NiAs-type PtBi (P63/mmc): theory against experiment

Debye temperature. Calculations give 171.1 K with PET-OMat-S (machine-learned potential), 165.8 K with optB88-vdW, 161.9 K with MACE-MPA-0 (machine-learned potential), 175 K with r²SCAN, 172.1 K with PET-OMAD-S (machine-learned potential), 177.5 K with GGA-PBEsol and 169.2 K with GGA-PBE. In the lab it is 158 K (from the low-temperature heat capacity, on a single crystal).

Lattice constant c. Calculations give 5.465 Å with LDA, 5.536 Å with r²SCAN, 5.571 Å with GGA-PBE and 5.483 Å with GGA-PBEsol. Measurements give 5.49 Å (NiAs type) and 5.493 Å (295 K, powder X-ray diffraction).

Band gap. Calculations give 0.00 eV with PBEsol+SOC, 0.00 eV with rev-vdW-DF2, 0.00 eV with revTPSS, 0.00 eV with MS2, 0.00 eV with r2SCAN+SOC, 0.00 eV with BEEF-vdW, 0.00 eV with HSE06, 0.00 eV with LAK, 0.00 eV with GGA-PBEsol, 0.00 eV with LDA, 0.00 eV with LDA (VWN), 0.00 eV with r2SCAN-L, 0.00 eV with GGA-PBE and 0.00 eV with r²SCAN. Experiment gives 0 eV (B8_1, a metal, no gap).

Lattice constant a. Calculations give 4.337 Å with LDA, 4.383 Å with r²SCAN, 4.365 Å with GGA-PBEsol and 4.429 Å with GGA-PBE. Measurements give 4.315 Å (NiAs type, powder, 298 K, X-ray diffraction), 4.31 Å (NiAs type) and 4.314 Å (295 K, powder X-ray diffraction).

Superconducting temperature. Calculations give 0.5 K with isotropic Eliashberg theory in PBEsol, 0.84 K with r2SCAN, by McMillan's formula, 0.85 K with r2SCAN, by Allen and Dynes formula, 0.75 K with PBEsol + SOC, 0.6 K with anisotropic Eliashberg theory in PBEsol, 1 K with Eliashberg theory (on r2SCAN's linear response, with PBEsol's spin-orbit correction), by isotropic Eliashberg theory, 0.74 K with r²SCAN, 0.86 K with PBEsol + SOC, by Allen and Dynes formula and 0.85 K with PBEsol + SOC, by McMillan's formula. Experiment gives 1.21 K (B8_1) and 1.24 K.

Electron-phonon coupling. Calculations give 0.56 with Eliashberg theory (on r2SCAN's linear response, with PBEsol's spin-orbit correction), 0.52 with PBEsol + SOC, 0.49 with linear response in PBEsol and 0.52 with r²SCAN. Experiment gives 0.5264 (single crystal, by McMillan's formula, McMillan relation from measured Tc and calorimetric Debye temperature) and 0.526 (by McMillan's formula from the critical temperature, on a single crystal).

Volume. Calculations give 23.66 Å³/atom with SevenNet-l3i5 (machine-learned potential), 23.07 Å³/atom with PET-MAD-S 1.6 (machine-learned potential), 22.29 Å³/atom with SCAN, 23.02 Å³/atom with r²SCAN, 23.06 Å³/atom with rSCAN, 23.63 Å³/atom with MACE-MPA-0 (machine-learned potential), 22.25 Å³/atom with LDA, 24.08 Å³/atom with RPBE, 23.66 Å³/atom with GGA-PBE, 24.47 Å³/atom with optB88-vdW, 22.62 Å³/atom with GGA-PBEsol, 22.75 Å³/atom with HSE06, 23.58 Å³/atom with CHGNet 0.3.0 (machine-learned potential) and 22.7 Å³/atom with WC. Measurements give 22.13 Å³/atom (diffraction).